1. TlFe4Te5 (C2/m, monoclinic): DFT (r2SCAN) maximum local magnetic moment 3.22 Bohr magnetons, net magnetization 0.00 T, energy of the lowest non-ferromagnetic order relative to the ferromagnetic state -186 meV per magnetic atom
2. caesium hydride (CsH) (Fd-3m, cubic): r²SCAN+rVV10 volume per atom 30.6 Å3/atom; vs measured: CsH (Fm-3m): volume 32.40 Å³/atom (diffraction)
3. W3Si4N9 (P-6m2, hexagonal): DFT (PBE) magnetic moment 0.00 μB/atom
4. UPS (I4mm): DFT (PBE) mass density 8.83 g cm⁻³, formation energy with respect to competing phases -58 meV atom⁻¹, cohesive energy (E_coh) 5.46 eV atom⁻¹, total density of states (TDOS) at E_F 1.83 per eV per atom
5. K2AgAuS2 (C2/c): DFT (PBEsol) mass density 4.53 g cm⁻³
6. NiMnS2 (R3m, rhombohedral), start: HSE06: DFT (HSE06) HSE06 starting-point band gap for G0W0 1.86 eV
7. Cs3BP2 (Immm, orthorhombic): hybrid DFT (HSE06) computed energy gap 2.26 eV
8. ordered Mg0.2Zn0.8Te (I-4, tetragonal): hybrid DFT (HSE06) computed smallest valence-to-conduction band separation at the same k-point 2.50 eV
9. TlAgF2 (C2/c, monoclinic): r²SCAN+rVV10 computed energy gap 1.73 eV
10. Cs3Au5Te4 (C2/m, monoclinic): r²SCAN+rVV10 formation energy from the elements -0.56 eV atom⁻¹
11. La2MoO4F (I4/m, tetragonal), no spin: DFT (PBE) volume per atom 15.3 Å3/atom
12. Ta5PtB3 (Cmcm, orthorhombic): DFT (PBE) magnetic moment 0.00 μB/atom
13. dilithium cyanamide (Li2CN2) (I4/mmm, tetragonal): hybrid DFT (HSE06) computed smallest valence-to-conduction band separation at the same k-point 4.88 eV
14. Tl2Hg3S4 (C2/c): r²SCAN+rVV10 magnetic moment 0.00 μB/atom
15. CaPm2Al2O7 (I4/mmm, tetragonal): DFT (r2SCAN) formation energy from the elements -3.53 eV atom⁻¹
16. Au3SBr (Pmma, orthorhombic): r²SCAN+rVV10 mass density 9.50 g cm⁻³, formation energy with respect to competing phases 9 meV atom⁻¹, cohesive energy (E_coh) 3.27 eV atom⁻¹
17. Mn3Pd7O20 (P2/m, monoclinic): r²SCAN+U mass density 6.02 g cm⁻³, formation energy with respect to competing phases 44 meV atom⁻¹
18. TlNiPO4 (Pna21, orthorhombic), element: Ni: PBEsol+U+V (U and V by linear response) fundamental gap from Hubbard-corrected PBEsol (PBEsol+U+V) 3.28 eV
19. EuPdBi (Pnma): DFT (r2SCAN) rigidity modulus 30 GPa, Young's modulus (Y) 77 GPa
20. KAgTe (P4/nmm, tetragonal): DFT (r2SCAN) volume per atom 30.6 Å3/atom
21. BeB2C2 (Pbcm, orthorhombic), no spin: DFT (PBE) formation energy from the elements -0.07 eV atom⁻¹
22. Rb2SnAs2 (Ibam, orthorhombic): HSEsol magnetic moment 0.00 μB/atom
23. Lu3Rh4Ge4 (Immm, orthorhombic): DFT (r2SCAN) volume per atom 17.3 Å3/atom
24. LuAsS (P4/nmm): DFT (r2SCAN) magnetic moment 0.00 μB/atom